Q: What does AMSET without the carriers' screening of phonons (r²SCAN's bands fitted to HSE06's, with spin-orbit coupling) give for Te7S2 (C2) (temperature: 300, bands: hse06, carriers: holes, doping: 19)?
A: The relative contribution of polar optical phonons to hole scattering in the pure crystal at 300 K is 55 %, the hole POP scattering rate at 300 K (undoped crystal) is 35.2 per ps and the AMSET thermopower at 300 K for 10¹⁹ cm⁻³ hole doping is 355 μV/K.

Q: What does DFT (r2SCAN) give for Ni₄CuBe₈ (R3̄m, #166)?
A: The magnetic moment is 0.0 μ_B/atom.

Task: estimate the r²SCAN+U result for FeO₂ (P4₂/mnm, #136).
Answer: largest local moment 3.28 μB, saturation magnetic polarisation J_s 0.00 T and E(lowest non-FM order) − E(FM) -101 meV per magnetic atom

Task: estimate the r²SCAN+rVV10 result for CdTe2 (R-3m).
Answer: atomic volume 34 Å³/atom

Q: What does DFT (r2SCAN) give for the (0001) surface plane of ordered Ba₀.₅Ca₀.₅Ga₂ (P6/mmm, #191)?
A: The surface formation energy is 0.9 J m⁻².

Q: What does DFT (r2SCAN) give for CuAu2TaTe4 (P42/n)?
A: The bulk modulus B is 18 GPa.

Q: What does DFT (r2SCAN) give for Sc₄TiC₄ (C2/m, #12)?
A: The theoretical density is 3.68 g/cm3, the energy above the convex hull of competing phases is 119 meV atom⁻¹, the E_coh per atom is 6.29 eV atom⁻¹ and the DOS(E_F) is 0.38 per eV per atom.

Task: estimate the DFT (r2SCAN) result for MnCoGe (Ima2, #46).
Answer: elastic shear modulus 69 GPa and Young's modulus 179 GPa

Q: What does DFT (PBEsol) give for CaAu2 (Imma)?
A: The bulk modulus B is 80 GPa.

Task: estimate the DFT (r2SCAN) result for LiNi₄O₅ (C2/m, #12).
Answer: formation energy per atom -1.3 eV atom⁻¹

Q: What does G₀W₀@r²SCAN give for Re₂IrAl₂ (I4/mmm, #139) (start: r²SCAN)?
A: The Fermi-level renormalisation factor Z from single-shot GW on r²SCAN is 0.73, the Fermi-level band narrowing in r2SCAN-based single-shot GW is -5 % and the G0W0 occupied bandwidth (r2SCAN starting point) is 11.54 eV.

Q: What does DFT (r2SCAN) give for the (001) surface of HfZr2N4 (C2/m)?
A: The surface formation energy is 1.6 J m⁻².

Q: What does DFT (r2SCAN) give for ordered Ga₀.₂Al₀.₈As (R3m, #160) (temperature: 300)?
A: The LTC in the direction of easiest heat flow at 300 K from the phonon Boltzmann equation at the r2SCAN level is 52.58 W/(m K), the isotopically pure average lattice thermal conductivity at 300 K (r2SCAN, BTE) is 44.83 W/(m K), the 4ph scattering rate Γ_4ph normalised by the total rate for heat-carrying modes at 300 K (BTE with r2SCAN force constants) is 12.3 %, the r2SCAN BTE mean free path Λ_50 at 50% thermal conductivity accumulation at 300 K is 198.3 nm, the r2SCAN-BTE κ_l ∥ a at 300 K is 52.58 W/(m K) and the r2SCAN lattice thermal conductivity κ_L in the b direction at 300 K from the phonon Boltzmann equation is 52.58 W/(m K).

Task: estimate the DFT (r2SCAN) result for DyLuIrAu (F4̄3m, #216).
Answer: theoretical density 14.65 g/cm3, energy above the convex hull of competing phases 65 meV atom⁻¹ and DOS(E_F) 0.49 per eV per atom

Task: estimate the DFT (r2SCAN) result for HoAu (Cmcm, #63).
Answer: formation energy per atom -1.0 eV atom⁻¹

Q: What does G₀W₀@r²SCAN, before the exciton give for uzonite (As₄S₅)?
A: The calculated E_g (G0W0, no excitonic correction) is 2.73 eV.

Task: estimate the r²SCAN+rVV10 result for K₂Sn₂O₃ (Pmmn, #59).
Answer: theoretical density 4.23 g/cm3, energy above the convex hull of competing phases -47 meV atom⁻¹ and E_coh per atom 4.11 eV atom⁻¹
Experimentally, K2Sn2O3 (rhombohedral, R-3m) has a density of 3.98 g/cm³.

Task: estimate the DFT (r2SCAN) result for CdHfS₃ (R3̄, #148).
Answer: bulk modulus B 80 GPa

Task: estimate the hybrid DFT (HSE06) result for WSb₂O₆ (Fmm2, #42).
Answer: calculated band gap E_g 3.3 eV
Experimentally, WSb2O6 (P-1) has a band gap of 2.42 eV (nanostructure, UV-vis absorption edge of a suspension).

Q: What does DFT (r2SCAN) give for the (21-31) surface of Ba7HfZr6O21 (R-3)?
A: The surface formation energy is 1.2 J m⁻².

Task: estimate the DFT (r2SCAN) result for Hf3TaC4 (Pm-3m).
Answer: magnetic moment 0.0 μ_B/atom

Task: estimate the hybrid DFT (HSE06) result for LiAg₂SbS₄ (I4̄2m, #121).
Answer: calculated E_g (direct) 1.60 eV

Task: estimate the r²SCAN+rVV10, for the best-conducting or the mean polarisation result for SnBi₈Se (Imm2, #44) (remark: above a zero of ε1 at 0.11 eV that is too damped to count).
Answer: lowest plasmon excitation energy (polarization-averaged or polarized along the best-conducting direction) 13.90 eV

Task: estimate the isotropic Eliashberg theory in r²SCAN result for TcRuSi (Pnma, #62) (spin-orbit: if heavy).
Answer: isotropic Eliashberg T_c 4.5 K